Calculated properties

SnCdAu2S4 (I-42m) / HISS / calculated band-gap energy: 0.78 eV
CuRh2Hf3 (P4/mmm) / optB86b-vdW / formation energy per atom: -0.63 eV per atom
delafossite CuYO2 (R-3m) / r2SCAN / average volume per atom: 15.3 Å^3/atom
RbKO (F-43m) / PBEsol / ν (Hill average): 0.343 / longitudinal sound speed in the polycrystalline material: 3.555 km/s / S-wave velocity of the polycrystalline material: 1.739 km/s / Debye temperature from elastic wave velocities: 203.7 K
AuRb2Cs2IBr2 (Cmmm) / rMS-RPBEl / average volume per atom: 55.6 Å^3/atom
Sr2F2ClBr (P4mm) / PBEsol / average volume per atom: 20.3 Å^3/atom
beta1-AlCu3 (Fm-3m) / HSE06 (remark: without LO-TO splitting) / highest optical phonon frequency at Γ: 281 cm⁻¹
AuNb2 (P-1) / SevenNet-l3i5 (machine-learned potential) (remark: doubtful: it relaxed to a cell whose proportions differ from the given one's by over 8%) / maximum phonon frequency at Γ (simulation cell): 209.0 cm⁻¹
LuY2La3Sb3P3 (Cm) / r2SCAN / average volume per atom: 28.4 Å^3/atom
dolomite-type BaB2SnO6 / HSE06 / calculated band-gap energy: 5.72 eV
PtK2S2 (Cmc2_1) / AM05 / average volume per atom: 24.9 Å^3/atom; vs observed: PtK2S2 (Immm): volume = 23.82 Å³/atom (diffraction)
stannite SnHgCu2Se4 (I-42m), +1.5% uniaxial deformation along [110] / PBEsol / lowest zone-center optical phonon frequency (negative if imaginary): 35.53 cm⁻¹
Cu2CdSiSSe3 (Cm) / PBE0 (remark: without LO-TO splitting) / highest optical phonon frequency at Γ: 480 cm⁻¹
Sc2SiS (R-3m) / vdW-DF-C09 / mean density of states in a window of roughly ±0.2 eV centred on E_F: 0.322 states/eV per atom / Fermi velocity averaged over the Fermi surface: 4.270 10⁵ m/s
Li2AlCoO4 (P2/m) / PBEsol (remark: doubtful) / electron band mass: 1.49 m_e
Ga4AlSb4As (Imm2) / PET-OMat-S (machine-learned potential) / lowest zone-center optical phonon frequency (negative if imaginary): 45.07 cm⁻¹